crystal; space group; case; method; result; experimental value
Pt5ZnP; P4/mmm; -; r2SCAN; "phonon-limited resistivity at 300 K along the best direction in r2SCAN 18.62 μΩ cm; ratio of the highest to the lowest resistivity by direction in r2SCAN 1.06; phonon-limited resistivity at 77 K by Ziman's formula 3.72 μΩ cm; rise of the phonon-limited resistivity with temperature at 300 K in r2SCAN 0.352 % per K; Drude lifetime of the electrons at 300 K in r2SCAN 13.5 fs; plasma energy in r2SCAN 4.37 eV"; -
Ca2YbIn2H2; I4/mmm; -; r2SCAN; volume 21.5 Å³ per atom; -
dicalcium germanide; Pnma; -; r2SCAN; static dielectric constant 24.6; -
ZrGa3; I4/mmm; -; r2SCAN; formation energy -0.51 eV per atom; -
YScAl; Pnma; -; r2SCAN; "density 3.70 g/cm³; energy above competing phases 20 meV/atom; cohesive energy 4.25 eV/atom; states at Fermi level 0.87 per eV per atom"; -
nitric acid monohydrate; R3; -; optB86b-vdW; volume 9.3 Å³ per atom; (H3O)NO3 (Pna21): volume = 9.20 Å³/atom (diffraction)
NbMoIr5Pt; Amm2; -; LDA; magnetic moment 0.00 μB per atom; -
niobium oxyphosphate; Cc; -; r²SCAN, of the electrons alone, at long wavelengths; "refractive index 1.920; birefringence 0.162"; -
Zr2Ge; I4/mcm; -; linear response in PBEsol; electron-phonon coupling λ 0.23; -
BiZnO3; R3; -; HSE06; magnetic moment 0.00 μB per atom; -
ZnBeSi4O10; P2; -; r2SCAN; formation energy -2.83 eV per atom; -
Zr3Ru3Sb2As; P-62m; -; r2SCAN; "density 9.13 g/cm³; energy above competing phases 152 meV/atom; cohesive energy 5.57 eV/atom; states at Fermi level 0.81 per eV per atom"; -
CuBSe2; I-42d; temperature: 300; Boltzmann equation in PET-MAD, on a structure that the potential relaxed and DFT didn't; "share of the lattice thermal conductivity that is tunnelling between modes at 300 K by the Boltzmann equation in a learned potential 3 %; share of the heat-carrying phonons' scattering that is by four-phonon collisions at 300 K by the Boltzmann equation in a learned potential 8 %; free path beyond which half of the heat is carried at 300 K by the Boltzmann equation in a learned potential 82.2 nm"; -
LiAgZnS2; P2/m; -; HSE06; calculated band gap 2.23 eV; -
Sr3SnSeS3; Pmn2_1; -; HSE06; magnetic moment 0.00 μB per atom; -
Sr3Ga2As4; C2/c; -; r²SCAN+rVV10; magnetic moment 0.00 μB per atom; -